Calculated properties

Compound	Space group	System	Theory	Remark	Result	experiment
diamond (C)	-	-	PET-OMAD-S (machine-learned potential)	-	shear modulus (Hill average) 471.1 GPa; Young's modulus (Hill average) 1031 GPa; elastic constant C11 960.4 GPa; elastic constant C12 155.8 GPa; elastic constant C44 523.4 GPa; highest zone-centre vibration of the computed cell 1273 cm⁻¹	shear modulus 532.23 GPa (cubic, 298 K), Young's modulus 1000 GPa (diamond), C11 1079 GPa (cubic, single crystal), C12 125 GPa (diamond, 300 K), C44 577.4 GPa (cubic, 298 K)
Al2S3	R-3c	-	PET-OMAD-S (machine-learned potential)	-	shear modulus (Hill average) 53.22 GPa; Young's modulus (Hill average) 135.5 GPa; elastic constant C11 176.2 GPa; elastic constant C12 66.91 GPa; elastic constant C13 59.05 GPa; elastic constant C33 174.5 GPa	-
LaLu3S4	Pm-3m	-	PET-OMat-S (machine-learned potential)	-	shear modulus (Hill average) 33.79 GPa; Young's modulus (Hill average) 90.79 GPa; highest zone-centre vibration of the computed cell 345.2 cm⁻¹; energy of mixing from LaS and LuS in the Fm-3m structure 80.11 meV/atom; Poisson's ratio (Hill average) 0.344	-
TiSi	Fm-3m	-	PET-OMAD-S (machine-learned potential)	-	shear modulus (Hill average) 29.54 GPa; Young's modulus (Hill average) 81.56 GPa; elastic constant C11 280.6 GPa; elastic constant C12 30.38 GPa; elastic constant C44 4.05 GPa; Poisson's ratio (Hill average) 0.381	TiSi (Pnma): Young's modulus 214.84 GPa
ordered Sn0.5Ge0.25Si0.25	P-4m2	-	GFN1-xTB (tight binding)	-	shear modulus (Hill average) 15.83 GPa; Young's modulus (Hill average) 43.96 GPa; elastic constant C11 82.78 GPa; elastic constant C12 60.32 GPa; elastic constant C13 55.31 GPa; elastic constant C33 84.05 GPa	-
rock-salt LaAs	Fm-3m	-	PBEsol	-	shear modulus (Hill average) 41.56 GPa; Young's modulus (Hill average) 104.4 GPa; elastic constant C11 167.8 GPa; elastic constant C12 22.84 GPa; elastic constant C44 28.13 GPa; highest zone-centre vibration of the computed cell 153.7 cm⁻¹	-
InAlN2	P3m1	-0.8% biaxial strain in the (0001) plane	PBEsol	-	shear modulus (Hill average) 76.11 GPa; Young's modulus (Hill average) 198.5 GPa; elastic constant C11 272.4 GPa; elastic constant C12 116.7 GPa; elastic constant C13 99.40 GPa	-
ordered HgSe0.25S0.75	P-43m	-	PET-OMAD-S (machine-learned potential)	-	shear modulus (Hill average) 13.83 GPa; Young's modulus (Hill average) 38.31 GPa; highest zone-centre vibration of the computed cell 258.6 cm⁻¹; energy of mixing from HgS and HgSe in the F-43m structure 3.534 meV/atom; Poisson's ratio (Hill average) 0.385; longitudinal speed of sound in a polycrystal 3.087 km/s	-
zincblende BN	-	-	rev-vdW-DF2	-	shear modulus (Hill average) 383.5 GPa; Young's modulus (Hill average) 858.1 GPa; elastic constant C11 781.6 GPa; elastic constant C12 172.0 GPa; elastic constant C44 447.1 GPa	shear modulus 409 GPa (cubic), Young's modulus 909 GPa (cubic, polycrystal, 298 K), C11 820 GPa (cubic, 298 K), C12 190 GPa (cubic, 298 K), C44 480 GPa
rocksalt CaSe	-	-	PBEsol	-	shear modulus (Hill average) 35.06 GPa; Young's modulus (Hill average) 86.01 GPa; elastic constant C11 119.6 GPa; elastic constant C12 18.90 GPa; elastic constant C44 27.41 GPa	-
ordered Mg0.5Cd0.5S	R3m	-	PBEsol	-	shear modulus (Hill average) 17.64 GPa; Young's modulus (Hill average) 48.18 GPa; elastic constant C11 90.01 GPa; elastic constant C12 48.24 GPa; elastic constant C13 41.68 GPa	-
B2NAs	P-4m2	-	PBEsol	-	shear modulus (Hill average) 174.2 GPa; Young's modulus (Hill average) 407.7 GPa; elastic constant C11 438.5 GPa; elastic constant C12 54.27 GPa; elastic constant C13 106.5 GPa; elastic constant C33 445.6 GPa	-
GaBPSb	P3m1	-	MACE-MPA-0+D3(BJ) (machine-learned potential)	-	shear modulus (Hill average) 40.16 GPa; Young's modulus (Hill average) 103.5 GPa; elastic constant C11 152.4 GPa; elastic constant C12 68.15 GPa; elastic constant C13 34.94 GPa; elastic constant C33 155.4 GPa	-
NiAs-type PdSb	-	-	PET-OMAD-S (machine-learned potential)	-	shear modulus (Hill average) 28.88 GPa; Young's modulus (Hill average) 79.78 GPa; elastic constant C11 139.0 GPa; elastic constant C12 102.2 GPa; elastic constant C13 90.37 GPa; elastic constant C33 164.9 GPa	-
zincblende ZnSe	-	-	PBEsol	-	shear modulus (Hill average) 28.81 GPa; Young's modulus (Hill average) 75.40 GPa; elastic constant C11 89.46 GPa; elastic constant C12 53.60 GPa; elastic constant C44 39.60 GPa	shear modulus 29.1 GPa, Young's modulus 67.2 GPa (cubic), C11 81 GPa (cubic ZnS structure), C12 48.8 GPa (cubic, 293 K), C44 39.2 GPa (zinc blende)
MoRuCo2	P4/mmm	-	SevenNet-l3i5 (machine-learned potential)	-	shear modulus (Hill average) 87.43 GPa; Young's modulus (Hill average) 236.5 GPa; elastic constant C11 347.7 GPa; elastic constant C12 258.8 GPa; elastic constant C13 226.8 GPa; elastic constant C33 306.4 GPa	-
NbCuRhAl	P4mm	-	PET-OMat-S (machine-learned potential)	-	shear modulus (Hill average) 79.82 GPa; Young's modulus (Hill average) 206.5 GPa; elastic constant C11 272.8 GPa; elastic constant C12 95.29 GPa; elastic constant C13 138.9 GPa; elastic constant C33 210.0 GPa	-
HfVNbN3	I4mm	-	MACE-MPA-0 (machine-learned potential)	not the ground state	shear modulus (Hill average) 106.0 GPa; Young's modulus (Hill average) 283.4 GPa; elastic constant C11 465.3 GPa; elastic constant C12 250.3 GPa; elastic constant C13 180.1 GPa; elastic constant C33 465.8 GPa	-
fcc Pd	-	at 6 GPa	PET-OMAD-S (machine-learned potential)	-	shear modulus (Hill average) 40.57 GPa; Young's modulus (Hill average) 114.7 GPa; elastic constant C11 243.6 GPa; elastic constant C12 212.1 GPa; elastic constant C44 74.84 GPa; Poisson's ratio (Hill average) 0.414	Pd (Fm-3m) at ambient pressure: Young's modulus 112 GPa (in tension), C11 226.2 GPa (280 K); Pd (cubic, Fm-3m) at ambient pressure: C12 176 GPa (single crystal), C44 71.73 GPa (single crystal, 300 K); Pd (fcc, Fm-3m) at ambient pressure: shear modulus 48 GPa (293 K), Poisson's ratio 0.39
Na2LiF3	Immm	-	PBEsol	-	shear modulus (Hill average) 33.90 GPa; Young's modulus (Hill average) 84.32 GPa; highest zone-centre vibration of the computed cell 371.0 cm⁻¹; Poisson's ratio (Hill average) 0.244; longitudinal speed of sound in a polycrystal 6.016 km/s; transverse speed of sound in a polycrystal 3.503 km/s	-
Cd4SeTe3	P-4m2	-	PET-OMAD-S (machine-learned potential)	-	shear modulus (Hill average) 13.69 GPa; Young's modulus (Hill average) 37.06 GPa; elastic constant C11 64.74 GPa; elastic constant C12 24.67 GPa; elastic constant C13 37.09 GPa; elastic constant C33 52.19 GPa	-
TiAgMoAl5	P4/mmm	-	PET-OMat-S (machine-learned potential)	-	shear modulus (Hill average) 65.03 GPa; Young's modulus (Hill average) 165.0 GPa; elastic constant C11 176.7 GPa; elastic constant C12 100.5 GPa; elastic constant C13 83.26 GPa; elastic constant C33 181.3 GPa	-
B1 BaS	-	at 6 GPa	PBEsol	-	shear modulus (Hill average) 30.17 GPa; Young's modulus (Hill average) 79.43 GPa; elastic constant C11 169.5 GPa; elastic constant C12 23.36 GPa; elastic constant C44 15.06 GPa	-
LiAg7	Fm-3m	-	MACE-MPA-0 (machine-learned potential)	-	shear modulus (Hill average) 24.98 GPa; Young's modulus (Hill average) 67.27 GPa; elastic constant C11 89.39 GPa; elastic constant C12 64.98 GPa; elastic constant C44 40.18 GPa; Poisson's ratio (Hill average) 0.347	-
InBP2	R3m	-	PET-OMAD-S (machine-learned potential)	-	shear modulus (Hill average) 44.42 GPa; Young's modulus (Hill average) 114.0 GPa; elastic constant C11 124.6 GPa; elastic constant C12 48.76 GPa; elastic constant C13 62.33 GPa; elastic constant C33 230.0 GPa	-
Ga2NP	P3m1	-	PET-OMAD-S (machine-learned potential)	-	shear modulus (Hill average) 56.46 GPa; Young's modulus (Hill average) 144.3 GPa; elastic constant C11 176.8 GPa; elastic constant C12 68.06 GPa; elastic constant C13 62.09 GPa; elastic constant C33 246.4 GPa	-
NaZnP	F-43m	-	PET-OMat-S (machine-learned potential)	-	shear modulus (Hill average) 16.23 GPa; Young's modulus (Hill average) 43.62 GPa; elastic constant C11 98.81 GPa; elastic constant C12 20.47 GPa; elastic constant C44 8.14 GPa; Poisson's ratio (Hill average) 0.344	-
rutile SnO2	P42/mnm	-	PBEsol	-	shear modulus (Hill average) 88.20 GPa; Young's modulus (Hill average) 229.5 GPa; elastic constant C11 230.4 GPa; elastic constant C12 163.1 GPa; elastic constant C13 144.2 GPa	shear modulus 98 GPa (polycrystal, 293 K), Young's modulus 263 GPa (298 K), C11 261.7 GPa (single crystal), C12 177 GPa (single crystal, ultrasonic pulse superposition), C13 155.5 GPa (cassiterite (rutile structure), 298 K)
Ti3W3Al2	R32	-	EAM (force field)	-	shear modulus (Hill average) 62.30 GPa; Young's modulus (Hill average) 167.5 GPa; elastic constant C11 245.5 GPa; elastic constant C12 121.6 GPa; elastic constant C13 156.6 GPa; elastic constant C33 266.5 GPa	-
Ta3Nb	Fm-3m	-	PET-OMAD-S (machine-learned potential)	-	shear modulus (Hill average) 22.97 GPa; Young's modulus (Hill average) 65.93 GPa; highest zone-centre vibration of the computed cell 183.1 cm⁻¹; energy of mixing from Nb and Ta in the Im-3m structure 3.872 meV/atom; Poisson's ratio (Hill average) 0.435; longitudinal speed of sound in a polycrystal 3.650 km/s	-
NaSnAs	P63mc	-	LDA	-	shear modulus (Hill average) 19.12 GPa; Young's modulus (Hill average) 47.98 GPa; elastic constant C11 75.59 GPa; elastic constant C12 19.83 GPa; elastic constant C13 19.50 GPa; elastic constant C33 38.86 GPa	-
β-HgS	F-43m	-	PBEsol	-	shear modulus (Hill average) 15.88 GPa; Young's modulus (Hill average) 43.79 GPa; elastic constant C11 71.16 GPa; elastic constant C12 54.71 GPa; elastic constant C44 24.62 GPa; Poisson's ratio (Hill average) 0.379	C11 81.3 GPa (β, 300 K), C12 62.2 GPa (cubic), C44 26.4 GPa (β, 300 K)